DFT results

rigid-ion Morse (force field) predicts that ordered ZrSi<sub>0.5</sub>Ge<sub>0.5</sub>O<sub>4</sub> [I-4m2] has a V/N of 11 Å^3/atom.

DFT-PBEsol gives ordered In<sub>0.8</sub>Ga<sub>0.2</sub>P<sub>0.2</sub>As<sub>0.8</sub> [R3m] a V/N of 27 Å^3/atom.

PET-OMAD-S (machine-learned potential) predicts that Mg2SiGePSb3 [P1] has a V/N of 28 Å^3/atom.

DFT-PBEsol gives ordered Cd<sub>0.5</sub>Hg<sub>0.25</sub>Zn<sub>0.25</sub>S [R3m] a V/N of 23 Å^3/atom.

DFT (r2SCAN) gives B19 IrW ((001) in-plane biaxial strain of +1.6%) a V/N of 15 Å^3/atom. In the lab, unstrained IrW (Pmma) shows a volume of 14.78 Å³/atom (diffraction).

hybrid DFT (HSE06) gives AlCuNi<sub>2</sub> [P4/mmm] a V/N of 11 Å^3/atom.

r2SCAN+rVV10 gives Al2Se5 [C2/m] (-2% uniaxial strain along [010]) a V/N of 25 Å^3/atom.

MACE-MPA-0 (machine-learned potential) predicts that AlZnAgSc [F-43m] ((001) in-plane biaxial strain of +3%) has a V/N of 18 Å^3/atom.

rVV10 gives PbInTe [C2/m] a V/N of 39 Å^3/atom.

hybrid DFT (HSE06) predicts that ordered Mg<sub>0.5</sub>Zn<sub>0.5</sub>Te [P-4m2] has a V/N of 31 Å^3/atom.

hybrid DFT (HSE06) gives GaAuTe<sub>2</sub> [I-42d] a V/N of 30 Å^3/atom.

DFT (LDA) predicts that CdGe<sub>2</sub>I<sub>6</sub> [C2/m] has a V/N of 33 Å^3/atom.

DFT (r2SCAN) predicts that PdZr [Cmcm] has a V/N of 19 Å^3/atom.

DFT (r2SCAN) predicts that cupric oxide [P4<sub>2</sub>/mmc] ((100) in-plane biaxial strain of +3%) has a V/N of 11 Å^3/atom. In experiments on unstrained CuO (C2/c), the volume is 9.85 Å³/atom (diffraction).

GFN1-xTB (tight binding) gives ordered In<sub>0.25</sub>Al<sub>0.75</sub>As [P-43m] (under uniaxial strain of +0.8% in the [001] direction) a V/N of 23 Å^3/atom.

PET-OMat-S (machine-learned potential) gives IrGe2 [Pnnm] a V/N of 18 Å^3/atom.